Simulation summary

HSE06 run on cubic CuMgScSn (space group F-43m, no. 216) finished: longitudinal speed of sound in a polycrystal = 4.539 km/s, transverse speed of sound in a polycrystal = 2.379 km/s, elastic Debye temperature = 294.9 K
PBEsol run on orthorhombic AuKSSe (space group Pmc2_1, no. 26) finished: longitudinal speed of sound in a polycrystal = 2.699 km/s, transverse speed of sound in a polycrystal = 1.450 km/s, elastic Debye temperature = 163.5 K
r²SCAN run on orthorhombic Al4C2Fe3MnY2 (space group Fmmm, no. 69) finished: longitudinal speed of sound in a polycrystal = 7.622 km/s, transverse speed of sound in a polycrystal = 4.640 km/s, elastic Debye temperature = 638.5 K
PBEsol run on monoclinic Fe2Mn3Ni (space group C2/m, no. 12) (remark: not the ground state; doubtful) finished: longitudinal speed of sound in a polycrystal = 6.966 km/s, transverse speed of sound in a polycrystal = 4.109 km/s, elastic Debye temperature = 622.9 K
PBEsol run on cubic AlCoFeTi (space group F-43m, no. 216) finished: longitudinal speed of sound in a polycrystal = 7.593 km/s, transverse speed of sound in a polycrystal = 4.473 km/s, elastic Debye temperature = 648.4 K
PBEsol run on cubic AgBiCa (space group F-43m, no. 216) finished: longitudinal speed of sound in a polycrystal = 3.388 km/s, transverse speed of sound in a polycrystal = 1.849 km/s, elastic Debye temperature = 205.0 K [measured: AgBiCa (P63mc): Debye temperature 185 K (single crystal, calorimetric, low-temperature Cp/T fit with T^3 and T^5 terms)]
r²SCAN run on cubic titanium trialuminide finished: longitudinal speed of sound in a polycrystal = 8.017 km/s, transverse speed of sound in a polycrystal = 4.786 km/s, elastic Debye temperature = 633.2 K [measured: TiAl3 (I4/mmm): Debye temperature 681 K (single crystal, 295 K, from elastic constants, ultrasonic velocities)]
PBEsol run on monoclinic As3Be2PSi2 (space group C2, no. 5) finished: longitudinal speed of sound in a polycrystal = 6.667 km/s, transverse speed of sound in a polycrystal = 4.033 km/s, elastic Debye temperature = 505.1 K
SevenNet-0 (machine-learned potential) run on cubic F6GaY (space group Fm-3m, no. 225) finished: longitudinal speed of sound in a polycrystal = 6.582 km/s, transverse speed of sound in a polycrystal = 3.346 km/s, elastic Debye temperature = 432.0 K
N12 run on tetragonal CoZr2 (space group I4/mmm, no. 139) finished: longitudinal speed of sound in a polycrystal = 4.865 km/s, transverse speed of sound in a polycrystal = 2.272 km/s, elastic Debye temperature = 291.6 K [measured: CoZr2 (I4/mcm): Debye temperature 260 K (polycrystal, calorimetric, T^3 term of low-temperature specific heat at 9 T); CoZr2 (tetragonal CuAl2-type, I4/mcm): transverse speed of sound 1.736 km/s (300 K, ultrasonic sound velocity)]
PBEsol run on ScCu4Ga (space group Cmmm) finished: longitudinal speed of sound in a polycrystal = 5.350 km/s, transverse speed of sound in a polycrystal = 2.833 km/s, elastic Debye temperature = 392.2 K
MACE-MPA-0 (machine-learned potential) run on cubic AlCr6Ge (space group Pm-3, no. 200) finished: longitudinal speed of sound in a polycrystal = 7.178 km/s, transverse speed of sound in a polycrystal = 4.151 km/s, elastic Debye temperature = 597.3 K